DFT results

V2Rh3 in Immm was studied in PET-MAD-S 1.6 (machine-learned potential), where its volume equals 13.7 Å³/atom. V2Cr2Al5 in Immm was studied in DFT (r2SCAN) (remark: doubtful), where its volume equals 14.9 Å³/atom. Within MACE-MPA-0+D3(BJ) (machine-learned potential), HgInTeI in P3m1 (+1.6% isotropic strain within the (0001) plane) is found to have a volume of 37.0 Å³/atom. EuCo4Sb3 in P4/mmm was studied in MACE-MPA-0 (machine-learned potential), where its lowest optical phonon at the zone centre (negative if imaginary) equals 61.09 cm⁻¹. Sc2Zr3Co2 in C2/m (under an applied pressure of 3 GPa) was studied in DFT (r2SCAN), where its volume equals 19.0 Å³/atom. LiCa2RuO6 in I4/m (+1.6% [110] uniaxial strain, lateral dimensions fixed) was studied in hybrid DFT (HSE06) (remark: doubtful: the cells may differ in a second way, such as a distortion that only some of them made, so their differences needn't come from the stated change), where its largest spin moment on one atom equals 0.566 μB, its energy relative to the unstrained cell equals -18.49 meV/atom and its uniaxial stress, positive in tension equals 1.092 GPa. Measurements on TiN (Fm-3m) at ambient pressure find a volume of 9.51 Å³/atom (diffraction). TiN in P63/mmc (at 1.5 GPa) was studied in hybrid DFT (HSE06), where its volume equals 9.6 Å³/atom. BeCd3Te3S in R3m was studied in DFT (PBEsol), where its volume equals 28.2 Å³/atom. MnFeCo3Ni3 in P4mm (+1.2% isotropic strain within the (001) plane) was studied in DFT (PBEsol), where its net magnetic moment equals 1.38 μB/atom. paraelectric thiourea (CH4N2S) (under an applied pressure of 8 GPa) was studied in vdW-DF, where its mean electron effective mass equals 1.19 m_e. ordered Sn0.75Ge0.25SSe in P2/m was studied in rev-vdW-DF2, where its hole mass (harmonic mean over directions) equals 1.075 m_e. Ca2TiO4 in P4122 (+1.5% uniaxial strain along [001]) was studied in rigid-ion Morse (force field), where its volume equals 13.9 Å³/atom. BeHg3S4 in P-43m (under an applied pressure of 1 GPa) was studied in hybrid DFT (HSE06), where its calculated smallest direct gap equals 1.573 eV, its hole mass (harmonic mean over directions) equals 0.846 m_e and its median energy of the optical transitions equals 6.133 eV. Cs2IrBr5 in P4/mmm was studied in MACE-MPA-0 (machine-learned potential), where its bulk modulus equals 8 GPa. Within DFT (r2SCAN), Mg4Pt3Al in P4/mmm is found to have a density of states within about 0.2 eV of the Fermi level of 0.298 states/eV per atom. Measurements on Zn3Sb2 (phase not stated) find a formation enthalpy of -30.5 kJ/mol, or -0.0632 eV/atom (298 K). Zn3Sb2 in C2/m was studied in DFT (PBEsol), where its formation energy equals 0.05 eV/atom.